Task: estimate the r²SCAN result for Na2La2CuB3O9 (Amm2, #38).
Answer: shear modulus 36 GPa and Young's modulus 96 GPa

Task: estimate the r²SCAN+rVV10 result for K2ZrP2O8 (0001) (P-3, #147).
Answer: semilocal ionisation energy 5.91 eV and semilocal electron affinity 0.51 eV

Task: estimate the r²SCAN result for Ga6CuIr3 (P3m1, #156).
Answer: net magnetic moment 0.00 μB/atom

Q: What does PBEsol ΔSCF, scaled to measurement give for Ga2ScLu3Sr9O18 (P-3c1, #165)?
A: The estimated energy of Ce³⁺'s lowest 4f-5d absorption is 1.81 eV.

Task: estimate the r²SCAN result for higher manganese silicide Mn4Si7.
Answer: largest atomic moment 0.66 μB and magnetisation 0.00 T

Q: What does r²SCAN give for ZnV2TaC2 (P6_3/mmc, #194)?
A: The formation energy is -0.51 eV/atom.

Q: What does r²SCAN give for TiSrO2F (Pnma, #62)?
A: The formation energy is -3.39 eV/atom.

Q: What does HSE give for LiCa9PbCuNi4Si8O32 (P1)?
A: The theoretical least direct gap is 1.25 eV.

Q: What does HSE give for BiPS4 (Ibca)?
A: The theoretical band gap is 2.29 eV.

Task: estimate the HSEsol result for spinel MgLu2S4.
Answer: theoretical least direct gap 2.76 eV, density 5.17 g/cm³ and energy above competing phases -2 meV/atom

Q: What does r²SCAN give for cesium strontium bromide (CsSrBr3) (Pnma, #62)?
A: The volume is 41.1 Å³/atom.

Task: estimate the GGA-PBEsol result for CuBe3AlO5 (R3m).
Answer: density 4.10 g/cm³ and energy above competing phases 3 meV/atom

Q: What does r²SCAN give for Pt12Zr (112) (I4/mmm, #139) (remark: perhaps lowered by a distortion)?
A: The surface energy is 1.18 J/m2.

Q: What does r²SCAN give for Ag3AuRu2S6O24 (P-1, #2) (remark: the magnetic order is undecided)?
A: The largest atomic moment is 0.87 μB, the magnetisation is 0.05 T and the size of the spin polarisation at Fermi level is 100 %.

Task: estimate the derived from HSE06, and from the study of doping limits (r²SCAN, against HSE06's band edges) result for LiP3H2 (Cc).
Answer: span between the two doping limits 1.54 eV

Q: What does the study of doping limits (r²SCAN, against HSE06's band edges) give for 15R-silicon carbide?
A: The p-type doping limit above the valence-band top is -0.66 eV and the n-type doping limit below the conduction-band bottom is -1.64 eV.

Q: What does r²SCAN give for the (01-12) surface of CoAlO3 (R32) (no spin)?
A: The ionization energy is 5.77 eV.

Q: What does r²SCAN give for double perovskite PtMgLa2O6?
A: The formation energy is -2.77 eV/atom.

Q: What does HSEsol give for Hf2AsN2 (C2/m, #12)?
A: The theoretical band gap is 0.20 eV.

Q: What does r²SCAN give for ZrO2 (Pbcn)?
A: The bulk modulus is 142 GPa.
Experiment gives ZrO2 (phase not stated) a bulk modulus of 212 GPa.

Q: What does BEEF-vdW give for CaEu2Ag2 (R-3)?
A: The net magnetic moment is 3.01 μB/atom.

Q: What does r²SCAN give for Cu6MnTa (Fm-3m, #225)?
A: The bulk modulus is 149 GPa.

Q: What does r²SCAN+rVV10 give for Be2HgSe3 (Cc, #9)?
A: The net magnetic moment is 0.00 μB/atom.

Q: What does r²SCANh give for PdGe15O32 (C2, #5)?
A: The theoretical band gap is 3.34 eV.